Calculated properties

1. filled skutterudite NaFe4Sb12: DFT-LDA density of states N(E) averaged over approximately EF ± 0.4 eV 0.685 states/eV per atom, spin polarization around the Fermi energy -65.58 %, largest atomic spin magnetic moment 0.879 Bohr magnetons; vs observed: ordered moment = 0.25 μB (for Fe)
2. luzonite-type In3GaAs4 (space group P-43m), V_In⁰ center, 32 atoms per supercell, pure elements as reference: MACE-MPA-0 (machine-learned potential) E_form 1.9 eV
3. In3GaN3As (space group P3m1), (11-20) facet, d_slab = 5.4 Å: GGA-PBEsol surface energy γ 0.8 J/m2
4. Zr2Al (space group I4/mcm), N_i⁰ center, supercell of 24 atoms, under aluminum-rich conditions: GGA-PBE E_form -2.7 eV
5. SrCa3O4 (space group R-3m), (11-20) facet, d_slab = 8.6 Å: GGA-PBEsol electron affinity (EA) 1.4 eV
6. AlBN2 (space group P3m1), (11-20) surface, 4.3 Å film: PBE0@PBE calculated smallest direct gap 3.951 eV
7. SnSi3Ge4 (space group P-43m): GFN1-xTB (tight binding) G_Hill 32.28 GPa, polycrystalline Young's modulus (Hill) 84.67 GPa, ΔE_mix vs. F-43m SiGe and F-43m SnGe -25.58 meV/atom, ν (Hill average) 0.311, empirically predicted hardness HV 4.875 GPa, longitudinal sound velocity vl (polycrystalline) 5.263 km s⁻¹
8. GaAlN2 (space group Cm), Ge_Ga center (site 1 of 2), substituted fraction x = 1/8: GGA-PBE (remark: doubtful) substitution energy 2.5 eV
9. wurtzite InSb, Pb_In center, 5.56% Pb doping: GGA-PBE (remark: doubtful) net spin magnetization integrated over the cell 0.242 Bohr magnetons, largest atomic spin magnetic moment 0.020 Bohr magnetons
10. In2Al3As4Sb (space group Cm), Sb_i⁰ center, cell size N_atoms = 30: GGA-PBE (remark: doubtful: the moment doesn't fit the electron count, so bands are partly filled on this k-mesh) net spin magnetization integrated over the cell 0.557 Bohr magnetons, largest atomic spin magnetic moment 0.112 Bohr magnetons
11. W2MoS3Se3 (space group Cm), sheet, 1 layer: HSE calculated energy gap 2.3 eV
12. B2 CoAl (space group Pm-3m), (110) facet, d_slab = 14.1 Å: GGA-PBE mean NN distance 2.441 Å, distance between the top and bottom atomic planes of the slab 12.31 Å, shortest nearest-neighbor distance 2.396 Å
13. Lu2In3N5 (space group Immm): GGA-PBE unit cell dimension a 3.348 Å, b 4.767 Å, length of lattice vector c 16.57 Å, calculated density 9.598 g cm⁻³, mean NN distance 2.350 Å, shortest nearest-neighbor distance 2.341 Å
14. rocksalt HfN, (001) facet, d_slab = 4.5 Å: rev-vdW-DF2 density of states N(E) averaged over approximately EF ± 0.2 eV 0.490 states/eV per atom
15. zinc-blende GaSb (space group F-43m): r²SCAN volume 29 Å³ per atom
16. Ti3SnO8 (space group C222): GGA-PBE bulk modulus K 171 GPa
17. Al2BN3 (space group Amm2): vdW-DF-C09 calculated energy gap 2.5 eV
18. TiSiGe (space group Fdd2): r²SCAN density of states N(E) averaged over approximately EF ± 0.4 eV 0.334 states/eV per atom
19. LiCu3 (space group I4/mmm), (100) facet, d_slab = 5.5 Å: PET-MAD-S 1.6 (machine-learned potential) surface energy γ 1.4 J/m2
20. WMo2 (space group P-3m1), (0001) facet, d_slab = 8.2 Å: DFT-LDA (remark: doubtful: it includes the strain energy of another functional's geometry) surface energy γ 3.6 J/m2
21. HgMgS2 (space group P3m1): GGA-PBEsol unit cell dimension a 4.098 Å, length of lattice vector c 6.599 Å, calculated density 4.999 g cm⁻³, mean NN distance 2.479 Å, average distance from S to its 4 nearest neighbors 2.500 Å
22. La4Ru2MnFeSi4 (space group I-42m): GGA-PBE calculated density 6.442 g cm⁻³, mean NN distance 2.624 Å, unit cell dimension a 5.890 Å, length of lattice vector c 14.58 Å, average distance from Fe to its 4 nearest neighbors 2.360 Å, average distance from Mn to its 4 nearest neighbors 2.472 Å
23. Zn2SnGeO6 (space group R3), Al substituting for Ge, 1 in 4: MACE-MPA-0 (machine-learned potential) substitution energy -2.7 eV
24. CdZn2SSe2 (space group Cm), (010) facet, d_slab = 4.1 Å: GGA-PBE electron affinity (EA) 3.6 eV
25. sinoite (Si2N2O): GGA-PBEsol (remark: doubtful: it includes the strain energy of another functional's geometry) ΔEf -1.7 eV atom⁻¹; vs observed: formation enthalpy = -888 kJ/mol, or -1.84 eV/atom (powder, 298.15 K, Knudsen-cell mass spectrometry)
26. Zr2CN (space group R-3m), Mo_Zr center, substituted fraction x = 1/14: GGA-PBEsol density of states N(E) averaged over approximately EF ± 0.4 eV 0.251 states/eV per atom
27. Fe3CoPdNi (space group Amm2), (010) facet, d_slab = 3.7 Å: GGA-PBE total magnetic moment per atom 2.0 μB/atom
28. NbP (space group I4_1md), (110) facet, d_slab = 8.3 Å: GGA-PBE surface energy γ 2.2 J/m2
29. TaNSe (space group P2_1/c): PET-OMat-S (machine-learned potential) volume 15 Å³ per atom
30. Si6Ge5Sn (space group P3m1), Mn_Si center (site 4 of 6), substituted fraction x = 1/18: GGA-PBEsol calculated HOMO-LUMO gap 0.000 eV
31. K6MnCl8 (space group Fm-3m): HSE total magnetic moment per atom 0.3 μB/atom
32. Hf2Zr2C3N (space group R-3m), O_i⁰ center, 32 atoms per supercell, pure elements as reference: GGA-PBEsol E_form 0.8 eV